HSE06 hybrid DFT run on K2NiF4-type Rb2MgF4 in I4/mmm finished: calculated electronic band gap = 8.61 eV
HSE06 hybrid DFT run on Ni2HgCs2S4 in Fmmm, orthorhombic finished: calculated electronic band gap = 1.84 eV
HSE06 hybrid DFT run on β-HgS in F-43m, cubic finished: calculated electronic band gap = 0.39 eV [measured: HgS (F-43m): optical gap = 0.54 eV (film, absorption edge from transmission and reflection)]
r2SCAN meta-GGA run on HfS2 in P-3m1, trigonal finished: calculated electronic band gap = 1.55 eV [measured: band gap = 1.96 eV (n-type)]
HSE06 with spin-orbit coupling run on vacancy-ordered double perovskite SnK2I6 in Fm-3m, cubic finished: calculated electronic band gap = 0.51 eV
r2SCAN meta-GGA run on In2Ti3TeO12 in P1 finished: calculated electronic band gap = 2.85 eV
r2SCAN meta-GGA run on ScSr2LiSi2 in Pmc21, orthorhombic finished: calculated electronic band gap = 0.60 eV
r2SCAN meta-GGA run on MnLiAs in P-62m, hexagonal finished: calculated electronic band gap = 0.00 eV